DFT results

MoRu6Co in Cmm2, no. 35
functional: r2SCAN
volume: 13.4 Å³ per atom

Cd5S4Se in I4/m, no. 87
functional: r2SCAN
median energy of the optical transitions: 4.864 eV

L12 AgCu3 in Pm-3m, no. 221
functional: PET-MAD-S 1.6 (machine-learned potential)
shear modulus (Hill average): 45.09 GPa
Young's modulus (Hill average): 120.4 GPa
elastic constant C11: 154.9 GPa
elastic constant C12: 105.3 GPa
elastic constant C44: 67.20 GPa
Poisson's ratio (Hill average): 0.335

Mg2AgAlS4 in Fmm2, no. 42
functional: PBEsol
volume: 21.6 Å³ per atom

CaFeSn in P4/nmm, no. 129
functional: PBEsol+SOC
computed band gap: 0.00 eV

HfTa3Nb3C7 in R3m, no. 160, at 7.5 GPa
functional: SevenNet-0 (machine-learned potential)
volume: 11.2 Å³ per atom

Ir3Co4Rh in P4mm, no. 99
functional: PBEsol
computed band gap: 0.00 eV

Ti3Cu4 in I4/mmm, no. 139, (001) in-plane biaxial strain of -1.2%
functional: PBEsol+SOC
density of states within about 0.2 eV of the Fermi level: 0.520 states/eV per atom
largest spin moment on one atom: 0.297 μB
largest orbital moment on one atom, in size: 0.003 μB
experiment: unstrained Ti3Cu4 (I4/mmm): ordered moment 0.17 μB (single crystal, for Ti, 5 K, single-crystal neutron diffraction)